{"formula": "Ca3Ag2", "sg": "Immm", "xc": "PET-OMAD-S (machine-learned potential)", "B0 [GPa]": 31}
{"formula": "BePd2", "sg": "I4/mmm", "xc": "r²SCAN", "electrical resistivity at 300 K [μΩ cm]": 3.4}
{"formula": "beta-trisilicon tetranitride", "sg": "P6_3/m", "xc": "DFT-LDA", "volume [Å3/atom]": 10.2, "expt.": "volume 10.39 Å³/atom (150 K, diffraction)"}
{"formula": "beta-beryllium monoxide", "xc": "DFT-LDA", "formation enthalpy [eV/atom]": -3.02, "expt.": "BeO (P63mc): formation enthalpy -143.1 kcal/mol (298 K)"}